First-principles data

PBE run on Zn2HfGeO6 in R3, rhombohedral finished: atomic volume = 10.8 Å^3/atom
MACE-MPA-0 (machine-learned potential) run on ZrSnSe4 in P2/m, monoclinic, substitutional P on the Se site (PSe) (next to 2 Sn and 1 Zr), sublattice concentration 1/16 (remark: doubtful: it includes the strain energy of another functional's geometry) finished: substitution energy E_sub = 1.67 eV
PBE run on CoNi2Si6(11-20) slab in P-3m1, trigonal, 3.8 Å slab finished: density of states within about 0.2 eV of the Fermi energy = 0.439 states/eV per atom
PBEsol run on ZrN(10-10) slab in P6_3/mmc, hexagonal, 8.2 Å slab finished: mean nearest-neighbour (NN) spacing = 2.219 angstrom, film thickness measured between the outermost atomic centers = 6.858 angstrom, shortest nearest-neighbor distance = 2.185 angstrom
SevenNet-0 (machine-learned potential) run on InGa4PSb4 in Cm, monoclinic finished: θ_D^el = 195.1 K
HSEsol run on BiSeI(0 1 0) slab in Pnma, orthorhombic, 8.4 Å slab finished: calculated band-gap energy = 2.59 eV; vs experiment: bulk BiSeI (Pnma): band gap 1.29 eV (powder, diffuse reflectance)
PBE+D3(BJ) run on VSn4S10 in C2/m, monoclinic finished: maximum spin magnetic moment on a single atom = 0.906 Bohr magnetons
PBE run on monoclinic CuF2(0 0 1) slab, 4.7 Å slab finished: mean nearest-neighbour (NN) spacing = 1.877 angstrom, film thickness measured between the outermost atomic centers = 4.460 angstrom, shortest nearest-neighbor distance = 1.875 angstrom
PBE run on Pb3Sn2S5(0 1 0) slab in C2/m, monoclinic, 4.2 Å slab finished: VBM depth below vacuum = 4.80 eV
PET-OMat-S (machine-learned potential) run on fergusonite YTaO4 in C2/c, monoclinic, substitutional Sc on the Y site (ScY), sublattice concentration 1/4 finished: substitution energy E_sub = 1.02 eV
PBE+D3(BJ) run on InGaS2 in R3m, rhombohedral, 2D slab, 1-layer (remark: doubtful) finished: VBM depth below vacuum = 6.55 eV
r2SCAN run on In2GaP3(11-20) slab in P3m1, trigonal, 10.1 Å slab finished: electron affinity χ = 4.07 eV